Pt1 Si1 V1 in P-62m, no. 189 / PW91 (remark: not the ground state) / density of states within about 0.2 eV of the Fermi level 0.573 states/eV per atom / spin polarisation near the Fermi level 9.61 % / largest spin moment on one atom 0.999 μB
Ni1 Pt1 Si2 in Pmn2_1, no. 31, under biaxial strain of -2% in the (001) plane / GGA-PBE / lattice constant a 3.435 Å / lattice constant b 5.302 Å / lattice constant c 5.977 Å / density 9.456 g/cm³ / mean distance to the nearest neighbour 2.358 Å / shortest distance from Pt to its first shell of neighbours 2.350 Å
PbScO3 in Pm-3m / GGA-PBE (remark: doubtful) / density of states within about 0.4 eV of the Fermi level 0.802 states/eV per atom
Cs6 S6 Sn1 Zn1 in Cm, no. 8, under biaxial strain of -1.2% in the (100) plane / GGA-PBEsol / volume 34.9 Å³ per atom
CdHgSe2 in R3m / MACE-MPA-0 (machine-learned potential) / volume 30.7 Å³ per atom
Cd1 Mg1 O6 Sn2 in Pmn2_1, no. 31 / SCAN (remark: doubtful: it includes the strain energy of another functional's geometry) / formation energy -1.99 eV per atom
Ni1 V2 in Fm-3m, no. 225 / GGA-PBEsol / density of states within about 0.2 eV of the Fermi level 1.820 states/eV per atom / mean Fermi velocity 2.447 10⁵ m/s / elastic constant C11 201.4 GPa / elastic constant C12 159.1 GPa / elastic constant C44 -7.57 GPa
Al1 B6 N7 in Fmm2, no. 42 / WC / calculated smallest direct gap 3.627 eV
S1 Te1 Zn2 in P-4m2, no. 115 / PW91 (remark: without LO-TO splitting) / highest zone-center phonon 266 cm⁻¹
ε-InSe / PBE+D3(BJ) (remark: without LO-TO splitting) / highest zone-center phonon 223 cm⁻¹; vs lab value: highest zone-centre phonon = 226 cm⁻¹ (Raman scattering)
Cd2 Hg1 Se3 in P3m1, no. 156 / PET-MAD-S 1.6 (machine-learned potential) / volume 29.2 Å³ per atom
Ba1 Cu1 Fe1 O5 Y1 in P4mm, no. 99 / GGA-PBEsol / lattice constant a 3.856 Å / lattice constant c 7.544 Å / density 6.302 g/cm³ / mean distance to the nearest neighbour 2.059 Å; vs lab value: a = 3.893 Å (oxygen-deficient perovskite, tetragonal, neutron powder diffraction)
C3 Ge1 O8 in C2, no. 5 / SCAN / volume 8.7 Å³ per atom
Ba1 Li2 Mg1 O8 P2 in P-3m1, no. 164 / SevenNet-0+D3(BJ) (machine-learned potential) / formation energy -2.66 eV per atom
Ba2 O6 Ti1 Zr1 in P4/mmm, no. 123 / r²SCAN (remark: doubtful) / hole mass (harmonic mean over directions) 1.304 m_e
Al1 Ga1 O6 Sc2 in P-6m2, no. 187 / mBJ / electron effective mass 0.70 electron masses
Ge1 Pb1 in F-43m, no. 216 / GGA-PBEsol / bulk modulus 41 GPa
2H-WS2 in P6_3/mmc, no. 194, +3% (0001) biaxial strain, out-of-plane dimension fixed / rVV10 / calculated smallest direct gap 1.381 eV; vs lab value: unstrained WS2 (P63/mmc): smallest direct gap = 2.0 eV (300 K, A exciton transition energy, exciton binding not added)
Br2 Cr2 I1 P1 in Pmm2, no. 25 / r²SCAN+rVV10 (remark: doubtful: it includes the strain energy of another functional's geometry) / formation energy -0.67 eV per atom
Co1 La2 Mn1 Si2 in P-4m2, no. 115 / LDA (remark: doubtful: it includes the strain energy of another functional's geometry) / formation energy -0.59 eV per atom
Ge1 Se1, ultrathin sheet / r²SCAN (remark: doubtful: it relaxed to a cell whose proportions differ from the given one's by over 8%) / electron effective mass 0.29 electron masses
Hg1 Mg1 Te4 Zn2 in P-4m2, no. 115 / HSE06 / calculated smallest direct gap 1.453 eV
Ga1 Te1, ultrathin sheet / LDA / lowest optical phonon at the zone centre (negative if imaginary) 42.88 cm⁻¹
Al2 Co1 La1 in Cmmm, no. 65, under biaxial strain of +3% in the (001) plane / revTPSS / calculated band gap 0.00 eV
Ruddlesden-Popper Sr2SnO4 in I4/mmm, no. 139, under biaxial strain of -2.4% in the (100) plane / SevenNet-0 (machine-learned potential) / volume 14.9 Å³ per atom
Ba3 O8 Sr1 Zr2 in Amm2, no. 38 / MACE-MPA-0 (machine-learned potential) / volume 17.2 Å³ per atom
Ge1 O2 Si1 Sr6 in Pmma, no. 51, +2.4% (001) biaxial strain, out-of-plane dimension fixed / SevenNet-0 (machine-learned potential) / energy relative to the unstrained cell 8.220 meV/atom / mean in-plane stress, positive in tension 1.982 GPa
cubic BaSnO3 in Pm-3m, -1.5% uniaxial strain along [110] / GGA-PBEsol / calculated smallest direct gap 1.376 eV; vs lab value: unstrained BaSnO3 (cubic perovskite, Pm-3m): smallest direct gap = 3.1 eV (single crystal, optical transmission)
AgAlTe2 in I-42d, +2.25% biaxial strain in the (001) plane, other dimensions held / GGA-PBE (remark: doubtful) / mean electronic relative permittivity 8.915 / long-wavelength refractive index (mean over directions) 2.986
Mo7 N8 Ta1 in P3m1, no. 156 / GGA-PBEsol / density of states within about 0.4 eV of the Fermi level 0.444 states/eV per atom
Al1 Cu2 In1 Se4 in I-4, no. 82, ε_[100] = +3%, uniaxial / GGA-PBE / calculated smallest direct gap 0.290 eV
Fe1 La2 O6 Ti1 in P4/mmm, no. 123 / GGA-PBEsol / density of states within about 0.2 eV of the Fermi level 0.314 states/eV per atom / spin polarisation near the Fermi level -38.40 % / largest spin moment on one atom 2.715 μB